L12 PtPd3 (#221) / BEEF-vdW (remark: without LO-TO splitting) / highest-frequency Γ mode without LO–TO splitting 202 1/cm
Sc3LaAl8 (#156) / PBEsol / lowest zone-centre optic mode frequency (negative when imaginary) 120.9 1/cm / phonon-limited basal-plane resistivity at 300 K 37.74 uOhm cm / 300 K lattice-scattering resistivity along c 31.50 uOhm cm / EPC constant λ 0.335 / electron mean free path λ (300 K) 5.654 nm
CsCaSbBr6 (#149) / PBEsol / lowest zone-centre optic mode frequency (negative when imaginary) 19.07 1/cm / relative permittivity εr (electronic contribution, averaged over directions) 3.297 / static refractive index n(0) averaged over directions 1.816 / optical anisotropy Δn (ne − no) -0.152
In5Cu (P-3m1) / PBEsol / heat of formation 0.1 eV per atom
NaCdTeI (#160) / WC / heat of formation -0.8 eV per atom
TiCu4Al3 (P4/mmm) / HSE06 / lowest zone-centre optic mode frequency (negative when imaginary) 100.0 1/cm
BaPtZnIn (#160) / HSE12s+SOC / V/N 27 Å^3/atom
tetragonal rutile stannic oxide, (100) plane strained biaxially by -2.4% / PBEsol / E_strain 11.57 meV per atom / direction-averaged in-plane stress σip (positive for tension) -6.117 GPa
magnesium telluride (#216), (001) plane strained biaxially by -0.8% / PET-OMat-S (machine-learned potential) / V/N 34 Å^3/atom; vs experiment: unstrained MgTe (P63mc): volume = 32.42 Å³/atom (diffraction)
HfMoGe (#62), (010) plane strained biaxially by -0.5% / r2SCAN (remark: without LO-TO splitting) / highest-frequency Γ mode without LO–TO splitting 312 1/cm
Na2Ca2SbBi (P4mm) / SCAN / heat of formation -0.7 eV per atom
NaLaYAg (#99) / PBEsol / density of electronic states g(E) within roughly 0.2 eV on either side of the Fermi level 0.996 states/eV per atom / Voigt–Reuss–Hill shear modulus 13.66 GPa / aggregate Young's modulus Y (VRH) 34.77 GPa / elastic stiffness constant C11 40.83 GPa / elastic stiffness constant C12 22.32 GPa / elastic stiffness constant C13 20.30 GPa
MgZrF6 (Fm-3m) / GW (G0W0@r2SCAN) / calculated E_gap 11.4 eV
MgCu2Cd (#225) / r2SCAN / bulk modulus B 92 GPa
MgAu3B (#38) / TM / V/N 16 Å^3/atom
In2Al4N5P (P3m1) / HSE06 / elastic stiffness constant C33 295.6 GPa / elastic stiffness constant C44 54.49 GPa / νH 0.310 / calculated Vickers hardness (empirical relation) 10.11 GPa / speed of sound (longitudinal, polycrystalline) 7.324 km/s / isotropic aggregate VS 3.846 km/s
AgAl4 (R-3m) / rev-vdW-DF2 / calculated E_gap 0.0 eV
Ni3Sn (P63/mmc), +1.6% biaxial strain in the (10-10) plane / HSE06 / lowest zone-centre optic mode frequency (negative when imaginary) 98.17 1/cm
Zr6PtAg (Pm-3) / LDA / heat of formation -0.3 eV per atom
Ge5SSe3Te (#160), +1% biaxial strain in (0001), no Poisson relaxation / HSEsol / calculated lowest direct band-gap energy E_dir 0.695 eV
TaNb2 (Fd-3m) / LDA / density of electronic states g(E) within roughly 0.4 eV on either side of the Fermi level 0.874 states/eV per atom
Sr2ThCu2S5 (C2/m) / MACE-MPA-0 (machine-learned potential) / V/N 23 Å^3/atom
V3C2N (#71) / r2SCAN / lattice parameter along the a axis 2.920 Å / unit-cell parameter b 4.120 Å / c lattice constant 8.790 Å / D_calc 5.994 g/cm3 / ⟨dNN⟩ 2.040 Å / minimum first-shell distance around C 2.029 Å
Rh2PtGa (P4/mmm), on the lattice of Rh2PtSn / PBEsol / lowest zone-centre optic mode frequency (negative when imaginary) 84.37 1/cm
Sc3AlN (#194) / HSE06 / bulk modulus B 88 GPa
TaV3C4 (Pm-3m) / r2SCAN / V/N 10 Å^3/atom
ZrTeS4 (P2/m) / rVV10 / heat of formation -0.9 eV per atom
CuAl (P2/m) / LDA / density of electronic states g(E) within roughly 0.4 eV on either side of the Fermi level 0.269 states/eV per atom
Na5PS (#123) / SOGGA / bulk modulus B 29 GPa
MoCo5 (#189) / PBEsol / calculated E_gap 0.0 eV
AgAlSiTe4 (#82) / LDA / calculated lowest direct band-gap energy E_dir 1.506 eV
Hg4SnS4Te (#160) / PBEsol (remark: without LO-TO splitting) / highest-frequency Γ mode without LO–TO splitting 217 1/cm